Simulation summary

crystal  symmetry  system  method  remark  result  experiment
NiFe  P-6m2  (11-20) surface, 8.8 Å film  DFT-PBE  -  density of states within about 0.2 eV of the Fermi level 1.007 states/eV per atom; spin polarisation near the Fermi level -62.19 %; largest spin moment on one atom 2.983 μB  -
WMoSi4  C2/m, No. 12  -  DFT-PBEsol  -  shortest distance between two atoms 2.589 Å  -
Ta2AsP  Imm2  (010) surface, 3.4 Å film  DFT-PBEsol  doubtful: the gap is so narrow that the bands may be crossed or inverted  computed smallest direct gap 0.052 eV  -
TaNbW2S8  -  two-dimensional (2D) nanosheet  DFT-PBEsol  doubtful: it includes the strain energy of another functional's geometry  energy of mixing from NbWS4 and TaWS4 as such sheets -0.403 meV/atom  -
rutile MoO2  -  (0 0 1) surface plane, 6.7-Å-thick slab  rVV10  doubtful: it includes the strain energy of another functional's geometry  surface energy 1.72 J/m2  -
Ga2AlP3  I-4m2  (100) surface, 7.7 Å film  PBE+D3(BJ)  doubtful: it includes the strain energy of another functional's geometry  surface energy 1.06 J/m2  -
CaZrNP  R3m, No. 160  (11-20) surface plane, 5.3-Å-thick slab  DFT-PBE  -  ionization energy 4.06 eV  -
SnGe3  P3m1, No. 156  neutral tin vacancy defect (site 2 of 2), 32-atom supercell, Ge-rich conditions  DFT (LDA)  doubtful  defect formation energy 0.52 eV  -
SnSi5Ge6  Pm  -  DFT-PBEsol  doubtful: the gap is so narrow that the bands may be inverted  hole mass (harmonic mean over directions) 0.123 m_e  -
Sc3Ga2AlN6  Cm  neutral Sc vacancy (site 1 of 3), 36-atom cell, from the pure elements  MACE-MPA-0 (machine-learned potential)  -  defect formation energy 7.20 eV  -
3C-SiC  -  antimony atom occupying a silicon lattice site, substitution level 1/16  LAK  doubtful: it includes the strain energy of another functional's geometry  substitution energy 4.79 eV  -
Zn4Si3GeN8  P1, No. 1  -  GLLB-SC  -  mean electron mass 0.31 m_e  -
TaNbC2  R-3m, No. 166  -  DFT (LDA)  -  density of states within about 0.4 eV of the Fermi level 0.336 states/eV per atom  -
SnPt3S2Se6  -  two-dimensional (2D) nanosheet  DFT-PBEsol  doubtful  ionization energy 5.72 eV  -
CdZnO2  R3m, No. 160  (11-20) surface plane, 6.9-Å-thick slab  PBE+D3(BJ)  -  computed smallest direct gap 0.931 eV  -
beta-Y2Si2O7  -  gallium atom occupying a silicon lattice site, 25% Ga-doped  DFT-PBEsol  -  net spin moment of the cell 0.999 μB; largest spin moment on one atom 0.335 μB  -
NiBrI  R3m  neutral I interstitial, 24-atom cell, from the pure elements  SevenNet-l3i5 (machine-learned potential)  doubtful: it includes the strain energy of another functional's geometry  defect formation energy 2.33 eV  -
Li2MgZrO4  I-4m2  -  DFT-r2SCAN  -  energy of formation -2.95 eV/atom  -
Mo3MnAl2  P4mm, No. 99  -  MACE-MPA-0 (machine-learned potential)  without LO-TO splitting  top optical phonon 313 cm-1  -
3R-InSe  -  tin atom occupying an indium lattice site (site 1 of 2), substitution level 1/14  r²SCAN+D3(BJ)  -  substitution energy 1.55 eV  -
CdHfO3  Cm, No. 8  neutral hydrogen interstitial, 30-atom host supercell, chemical potentials taken from the elemental phases  DFT-PBE  -  defect formation energy 1.30 eV  -
SnSSe  C2/m, No. 12  -  rev-vdW-DF2  -  computed band gap 0.67 eV  SnSSe (alloy, P-3m1): band gap 1.59 eV (nanostructure, diffuse reflectance)
NbW2MoSe8  Pmm2, No. 25  neutral oxygen interstitial, calculated in a cell of 24 atoms  PBE+D3(BJ)  -  largest shift of a host atom 0.500 Å  -
MoRu  P-6m2, No. 187  (11-20) surface plane, 6.9-Å-thick slab  DFT-PBEsol  -  mean distance to the nearest neighbour 2.580 Å; distance between the film's outermost nuclei 5.279 Å; shortest distance between two atoms 2.552 Å  -
In2Ga2P3Bi  Cm, No. 8  (0 1 0) surface plane, 6.1-Å-thick slab  MACE-MPA-0 (machine-learned potential)  -  surface energy 0.43 J/m2  -
CaIrO3  Cmcm, No. 63  neutral oxygen vacancy defect (4-fold site), calculated in a cell of 30 atoms  DFT-PBE  -  largest shift of a host atom 0.136 Å  -
chalcopyrite MgSiP2  I-42d  -  DFT-PBEsol  -  lattice constant a 5.735 Å; lattice constant c 10.07 Å; density 2.292 g/cm³; mean distance to the nearest neighbour 2.322 Å; mean distance from P to its 2 nearest neighbours 2.248 Å  a = 5.721 Å (chalcopyrite, 298 K), density 2.29 g/cm³ (chalcopyrite, from lattice constants)
ferroelectric orthorhombic ZrO2  -  (1 0 0) surface plane, 5.3-Å-thick slab  PBE0@PBE  -  computed smallest direct gap 6.383 eV  bulk ZrO2 (monoclinic, P21/c): smallest direct gap 5.3 eV (electron energy loss spectroscopy)
Ta2C  -  (10-10)-oriented film, around 8 Å in thickness  WC  -  density of states within about 0.2 eV of the Fermi level 0.860 states/eV per atom  -
WMo  Cmmm  (100) surface, 11.1 Å film  rVV10  -  work function 4.38 eV  -
ThPdSn  F-43m, No. 216  arsenic atom occupying a tin lattice site, 25% As-doped  DFT-r2SCAN  -  lattice constant a 6.730 Å; mean distance from the doped site to its 4 nearest neighbours 2.934 Å; change in volume per atom -2.163 %  -
cinnabar HgTe  -  -  DFT-PBE  -  computed widest gap near the Fermi level 0.681 eV; computed gap between filled and empty levels 0.681 eV  HgTe (F-43m): band gap 0 eV (a semimetal, at an unstated temperature)